Within SevenNet-0+D3(BJ) (machine-learned potential), HgZn2CdSe2Te2 (Cmm2) is found to have an enthalpy of formation of -0.40 eV per atom.
Within GGA-PBEsol, cubic SrSnO3 (Pm-3m) is found to have an enthalpy of formation of -2.31 eV per atom.
Within GGA-PBE, MnCaSe3 (I4/m) (+1.5% (110) biaxial strain) (remark: not the ground state; doubtful: the cells may differ in a second way, such as a distortion that only some of them made, so their differences needn't come from the stated change) is found to have a total magnetic moment per atom of 0.06 μ_B/atom.
Within WC, FeKRb2F6 (Fm-3m) is found to have a maximum local spin moment of 4.173 Bohr magnetons.
MoN (P63/mmc) (+0.8% uniaxial strain along [0001]) was studied in SevenNet-0 (machine-learned potential), where its V/N equals 10.3 Å3/atom. Measurements on unstrained MoN (P63mc) find a volume of 10.01 Å³/atom (diffraction).
TiMoN (I41md) (+0.8% biaxial strain in the (001) plane) was studied in GGA-PBE, where its V/N equals 12.3 Å3/atom.
chalcopyrite MgSiAs2 (I-42d) was studied in MACE-MPA-0 (machine-learned potential), where its V/N equals 24.0 Å3/atom.
Within GGA-PBE, MnPdNi6 (P4/mmm) is found to have a total magnetic moment per atom of 0.91 μ_B/atom.
Within GGA-PBE, AlScN2 (R-3m) (remark: doubtful: it includes the strain energy of another functional's geometry) is found to have an enthalpy of formation of -1.50 eV per atom.
SnGe5Si2 (P3m1) (P3m1 order with 40% unlike pairs) was studied in PET-MAD-S 1.6 (machine-learned potential), where its V/N equals 23.5 Å3/atom.
pre-perovskite PbTiO3 (I4/m) (+2.25% biaxial strain in the (001) plane, other dimensions held) was studied in GGA-PBEsol, where its strain energy equals 3.957 meV per atom and its average in-plane normal stress (+ tensile, − compressive) equals 2.219 GPa.
NbLuSe4 (P-6m2) was studied in DFT-LDA, where its N(E) within ~0.2 eV of EF equals 1.042 states/eV per atom.